With evGW0 from PBE, we obtain for PbSb2O6-type SrSb2O6 [P-31m] a minimum vertical QP gap in eigenvalue-only self-consistent GW with fixed W (evGW0) of 6.01 eV.
Calculations on nordenskiöldine (CaSn(BO3)2) with evGW0 from PBE yield a minimum vertical QP gap in eigenvalue-only self-consistent GW with fixed W (evGW0) of 7.42 eV.
With evGW0 from PBE, we obtain for tetragonal KNbCl6 [I-4] a minimum vertical QP gap in eigenvalue-only self-consistent GW with fixed W (evGW0) of 4.89 eV.
Calculations on orthorhombic KVMoO6 [Pnma] with evGW0 from r2SCAN yield a minimum vertical QP gap in eigenvalue-only self-consistent GW with fixed W (evGW0) of 5.62 eV.
With evGW0 from r2SCAN, we obtain for orthorhombic ZnSiN2 [Pna21] a minimum vertical QP gap in eigenvalue-only self-consistent GW with fixed W (evGW0) of 5.80 eV.
With evGW0 from r2SCAN, we obtain for Be3VN3 [P-6m2] a minimum vertical QP gap in eigenvalue-only self-consistent GW with fixed W (evGW0) of 1.71 eV.
With evGW0 from PBE, we obtain for LiZrPdTl [F-43m] a minimum vertical QP gap in eigenvalue-only self-consistent GW with fixed W (evGW0) of 1.51 eV.
With evGW0 from PBE, we obtain for LiZnN [F-43m] a minimum vertical QP gap in eigenvalue-only self-consistent GW with fixed W (evGW0) of 1.95 eV. Experiment gives it a band gap of 1.91 eV (at an unstated temperature).
Calculations on tetragonal LiBO2 [P41212] with evGW0 from r2SCAN yield a minimum vertical QP gap in eigenvalue-only self-consistent GW with fixed W (evGW0) of 11.53 eV. In experiments on LiBO2 (P21/c), the optical gap is 7.56 eV (vacuum-UV transmission cutoff).
Calculations on tetragonal Ca2BrClF2 [P4mm] with evGW0 from PBE yield a minimum vertical QP gap in eigenvalue-only self-consistent GW with fixed W (evGW0) of 8.80 eV.
Calculations on tetragonal LiF·2H2O [I-42d] with evGW0 from r2SCAN yield a minimum vertical QP gap in eigenvalue-only self-consistent GW with fixed W (evGW0) of 11.62 eV.
Calculations on SnSb2Te4 [R-3m] with evGW0 from PBE yield a minimum vertical QP gap in eigenvalue-only self-consistent GW with fixed W (evGW0) of 0.42 eV.